{"formula": "SiO2", "case": "(0001) film, about 13 Å thick, with Se for the outermost O", "xc": "LDA", "ionization energy [eV]": 6.57}
{"formula": "GaAlNP(11-20)", "sg": "No. 156", "case": "3.5 Å film", "xc": "PBEsol", "electron affinity [eV]": 3.19}
{"formula": "ThCl4(110)", "sg": "No. 141", "case": "14.9 Å film", "xc": "HSE03", "electron affinity [eV]": 3.92}
{"formula": "defect stannite ZnIn2Se4", "sg": "I-42m", "case": "(101) surface, 5.2 Å film", "xc": "PBE", "surface energy [J/m²]": 0.29}
{"formula": "YPtSb", "sg": "F-43m", "xc": "PBE", "lattice constant a [Å]": 6.615, "measured": "a = 6.532 Å (powder)"}
{"formula": "K2TaNbO6", "sg": "Fm-3m", "case": "neutral O vacancy, 30-atom cell, from the pure elements", "xc": "MACE-MPA-0 (machine-learned potential)", "formation energy [eV]": 4.79}
{"formula": "ordered Al1.5Ga0.5O3", "sg": "No. 8", "case": "neutral oxygen vacancy (V_O) (site 5 of 6), 40-atom cell, from the pure elements", "xc": "r²SCAN", "formation energy [eV]": 7.06}
{"formula": "ordered CdSe0.5Te0.5", "sg": "No. 156", "case": "antimony dopant on a selenium site (Sb_Se) (site 3 of 3), 1 in 9", "xc": "r²SCAN", "remark": "doubtful: the moment doesn't fit the electron count, so bands are partly filled on this k-mesh", "calculated widest gap near the Fermi level [eV]": 0.549, "calculated gap between filled and empty levels [eV]": 0.000}